DFT results

Task: estimate the PET-OMat-S (machine-learned potential) result for Sn2CSi5 [Cmm2] (at 4 GPa).
Answer: volume 19.8 Å³/atom

Task: estimate the PBEsol result for tetragonal Ba2ZrPbO6 [P4/mmm] (+2.4% biaxial strain parallel to (001)).
Answer: volume 15.6 Å³/atom

Q: What does PBEsol give for trigonal SnGe [P-3m1]?
A: The volume is 28.5 Å³/atom.

Q: What does rev-vdW-DF2 give for InBN2 [R32] (at 12 GPa)?
A: The volume is 11.1 Å³/atom.

Q: What does r2SCAN give for monoclinic Ta4Nb2N3 [Cm] (+2% biaxial strain parallel to (001))?
A: The volume is 13.7 Å³/atom.

Task: estimate the PET-MAD-S 1.6 (machine-learned potential) result for tetragonal SiPb [I-4m2].
Answer: volume 24.5 Å³/atom

Q: What does PBE give for orthorhombic Pb3TiF10 [Pmmm]?
A: The volume is 14.1 Å³/atom.

Q: What does PBEsol give for AlIn2GaO6 [R3]?
A: The volume is 10.9 Å³/atom.

Q: What does LAK give for rhombohedral SrMgS2 [R-3m] (+2% uniaxial deformation along [11-20])?
A: The volume is 22.8 Å³/atom.

Q: What does PET-MAD-S 1.6+D3(BJ) (machine-learned potential) give for hexagonal TiSiC2 [P6_3mc] (+1.6% biaxial strain parallel to (11-20))?
A: The volume is 11.8 Å³/atom.

Q: What does EAM (force field) give for hcp Ru [P63/mmc]?
A: The volume is 13.6 Å³/atom.
In the lab, Ru (P63/mmc) shows a volume of 13.55 Å³/atom (diffraction).

Task: estimate the PBEsol+D3(BJ) result for trigonal Hg4Se3Te [P3m1].
Answer: volume 29.4 Å³/atom

Q: What does PBEsol give for CrFeBi2 [P-3m1]?
A: The volume is 20.2 Å³/atom.

Task: estimate the PBEsol+D3(BJ) result for rutile GeO2 [P42/mnm] (+0.5% biaxial strain in the (001) plane).
Answer: volume 9.4 Å³/atom
Experiment gives unstrained GeO2 (P42/mnm) a volume of 9.26 Å³/atom (diffraction).

Task: estimate the PBEsol result for rhombohedral Ni3Pb2S2 [R-3m] (+3% biaxial strain parallel to (0001)).
Answer: volume 17.8 Å³/atom
In experiments on unstrained Ni3Pb2S2 (R-3m), the volume is 17.51 Å³/atom (diffraction).

Task: estimate the PBEsol result for rhombohedral CdHgSSe [R3m] (-3% biaxial strain parallel to (0001)).
Answer: volume 26.0 Å³/atom

Task: estimate the PET-MAD-S 1.6+D3(BJ) (machine-learned potential) result for tetragonal K2BrI [P4/mmm].
Answer: volume 34.4 Å³/atom

Q: What does EAM (force field) give for tetragonal FeCo2Ni [P4/mmm]?
A: The volume is 11.2 Å³/atom.

Q: What does PBE+U give for Eu2MnZn4 [P4/nmm]?
A: The volume is 21.9 Å³/atom.

Task: estimate the MACE-MPA-0+D3(BJ) (machine-learned potential) result for trigonal lanthanum titanium trioxide [P-3m1].
Answer: volume 13.0 Å³/atom
When LaTiO3 (Pm-3m) is measured, the volume is 12.05 Å³/atom (diffraction).

Q: What does PET-OMat-S+D3(BJ) (machine-learned potential) give for rhombohedral InAlSe3 [R-3c] (pressure: 4 GPa)?
A: The volume is 21.3 Å³/atom.

Q: What does r2SCAN give for tetragonal LaPbAlNbO6 [P4/nmm]?
A: The volume is 12.2 Å³/atom.

Q: What does MEAM (force field) give for face-centered cubic iridium (pressure: 4.5 GPa)?
A: The volume is 14.0 Å³/atom.
Experimentally, Ir (Fm-3m) at ambient pressure has a volume of 14.15 Å³/atom (diffraction).

Q: What does CHGNet 0.3.0 (machine-learned potential) give for tetragonal TiIrO4 [I-4m2] (+1% uniaxial deformation along [110])?
A: The volume is 12.1 Å³/atom.

Q: What does PBE+U give for CdMnTa2O7 [Ima2]?
A: The volume is 13.0 Å³/atom.

Q: What does PBE give for Zr2BiAs3S12 [Pm]?
A: The volume is 31.6 Å³/atom.

Q: What does r2SCAN give for Ru4Ge3Si [R3] (-2% biaxial strain in the (0001) plane)?
A: The volume is 13.6 Å³/atom.

Q: What does CHGNet 0.3.0 (machine-learned potential) give for face-centered cubic actinium?
A: The volume is 45.4 Å³/atom.

Q: What does PBEsol give for trigonal Cd2MgSe3 [P3m1] (+1.5% uniaxial deformation along [1-100])?
A: The volume is 27.5 Å³/atom.

Q: What does PBE give for L21 Ni2MnGa (-1% biaxial strain parallel to (001))?
A: The volume is 12.3 Å³/atom.

Q: What does PBE+D3(BJ) give for Bi2Sb2P3I3 [Cm] (-1% biaxial strain in the (001) plane)?
A: The volume is 30.1 Å³/atom.

Q: What does PBE give for trigonal SrCdZnAs2 [P3m1] (+3% biaxial strain parallel to (0001))?
A: The volume is 26.1 Å³/atom.